First-principles data

When Nb2PtS4Se2 in C2/m is calculated with rVV10, the calculated band-gap energy is 0.00 eV.
When CsCl-type InRh in Pm-3m (uniaxial ε_[111] = +1.5%, ε⊥ = 0) is calculated with HSE, the calculated band-gap energy is 0.00 eV.
We ran GGA-PBEsol on PtRu in P4/mmm (strained +1.12% in shear between [001] and [100]) and found that its calculated band-gap energy is 0.00 eV.
We ran r²SCAN on MgCu4Sn-type Ni4LaMg and found that its calculated band-gap energy is 0.00 eV. Measurements on it find a band gap of 0 eV (a metal, no gap).